Calculated properties

We ran r²SCAN on orthorhombic Co6TiTa in Pmm2, #25 (+2% biaxial strain parallel to (001)) (remark: doubtful) and found that its volume is 12.3 Å³ per atom.

Measurements on unstrained C3H5N9 (P-1) find a volume of 9.92 Å³/atom (150 K, diffraction). We ran HSE06+D3 on C3H5N9 in P-1 (+1% biaxial strain in the (001) plane) and found that its volume is 9.9 Å³ per atom.

When tetragonal Nb5Ge3 is calculated with HSE, the volume is 16.6 Å³ per atom.

In experiments on unstrained ZrSe3 (P21/m), the volume is 23.74 Å³/atom (diffraction). We ran r2SCAN+D3(BJ) on ZrSe3 in P21/m (+3% biaxial strain in the (001) plane) and found that its volume is 25.0 Å³ per atom.

When monoclinic Pd3Se4 in C2/m, #12 (ε_[100] = -0.5%, uniaxial) is calculated with HSE, the volume is 19.4 Å³ per atom.

When hexagonal CuNb6AsP in P-6, #174 (+2.4% biaxial strain parallel to (0001)) is calculated with PET-MAD-S 1.6 (machine-learned potential), the volume is 16.9 Å³ per atom.

As measured, C (Fd-3m) has a volume of 5.67 Å³/atom (283 K, diffraction). When rhombohedral carbon in R-3m, #166 is calculated with rVV10, the volume is 9.1 Å³ per atom.

We ran PET-OMat-S+D3(BJ) (machine-learned potential) on CdSnO2 in Pmm2 (at 16 GPa) and found that its volume is 13.1 Å³ per atom.

We ran r²SCAN on HfZr4N5 in I4/mmm and found that its volume is 11.9 Å³ per atom.

We ran MACE-MPA-0 (machine-learned potential) on FeCoPd6 in P4/mmm and found that its volume is 14.7 Å³ per atom.

When monoclinic PtVTiS6 in Cm, #8 is calculated with rev-vdW-DF2, the volume is 18.4 Å³ per atom.

When orthorhombic Nb11Ta in Immm, #71 (-1% biaxial strain parallel to (010)) is calculated with MACE-MPA-0 (machine-learned potential), the volume is 18.1 Å³ per atom.